First-principles data

At the GGA-PBEsol level, a sheet of germanium selenide shows a wavenumber of the lowest-lying optical phonon at the Brillouin zone centre (negative if imaginary) of 70.64 cm-1.

At the r2SCAN meta-GGA level, tetragonal PbSiGe2 (space group No. 115) (remark: doubtful) shows a mean density of states in a window of roughly ±0.2 eV centred on E_F of 0.052 states/eV per atom.

According to RPBE, bct tin (space group No. 139) has a mean density of states in a window of roughly ±0.4 eV centred on E_F of 0.540 states/eV per atom.

At the GGA-PBE level, monoclinic Ti2CN (space group No. 12) shows a mean density of states in a window of roughly ±0.4 eV centred on E_F of 0.320 states/eV per atom and a ΔE relative to the Cm configuration of 2.970 meV atom⁻¹.

At the MACE-MPA-0 (machine-learned potential) level, cubic intermetallic Li2InPb (space group No. 225) shows an atomic volume of 21.5 Å^3/atom.

According to BLYP, tetragonal lead cobalt zinc sulfide Pb2CoZnS4 (space group No. 123) (at 3 GPa) has a mean density of states in a window of roughly ±0.2 eV centred on E_F of 0.543 states/eV per atom, a DOS spin polarization near E_F of -71.75 % and a largest atomic spin magnetic moment of 1.198 μB.

At the GGA-PBEsol level, monoclinic lanthanum yttrium niobium oxide LaYNb2O8 (space group No. 5) (+3% biaxial strain in the (010) plane) shows an atomic volume of 13.3 Å^3/atom.

At the HSE06 hybrid DFT level, trigonal ordered In0.25Sc0.25Al0.5N (space group No. 156) shows a calculated energy gap of 2.72 eV.

According to PET-OMat-S (machine-learned potential), tetragonal intermetallic Ti2Co3Al3 (space group No. 115) (-1.5% biaxial strain in the (001) plane) has an energy difference ΔE with respect to the unstrained lattice of 3.716 meV atom⁻¹ and a mean in-plane normal stress in the tension-positive convention of -2.966 GPa.

At the GGA-PBE level, ZrMoN2 (space group R-3m) (+5.4% shear strain between [11-20] and [0001]) shows a mean NN distance of 2.177 Å, a minimum first-shell distance around N of 2.171 Å and a longest N bond length in the first coordination shell of 2.281 Å.

At the r2SCAN meta-GGA level, trigonal HfZr3CN3 (space group No. 156) (+2.25% shear strain between [1-100] and [0001]) shows a mean NN distance of 2.263 Å, a minimum first-shell distance around Zr of 2.268 Å and a longest Zr bond length in the first coordination shell of 2.396 Å.

According to GGA-PBE, orthorhombic ordered CuIn0.5Al0.5O2 (space group No. 44) (+0.5% biaxial strain in the (100) plane) has an energy difference ΔE with respect to the unstrained lattice of 0.552 meV atom⁻¹ and a mean in-plane normal stress in the tension-positive convention of 1.652 GPa.

According to rigid-ion Morse (force field), tetragonal Ca2TiSiO6 (space group No. 123) (-0.75% uniaxial strain along [001]) has an atomic volume of 10.5 Å^3/atom. Experiment gives unstrained Ca2TiSiO6 (Fm-3m) a volume of 10.17 Å³/atom (diffraction).

According to r²SCAN+D3(BJ), cubic perovskite rubidium zinc fluoride has an effective mass of electrons of 0.44 m_0.

According to GGA-PBE, orthorhombic ordered HfSi0.5Ge0.5 (space group No. 47) (remark: doubtful) has a mean Fermi velocity ⟨v_F⟩ of 4.818 10⁵ m/s.

According to PW91, orthorhombic CdPbSeTe (space group No. 25) has an effective mass of electrons of 0.28 m_0.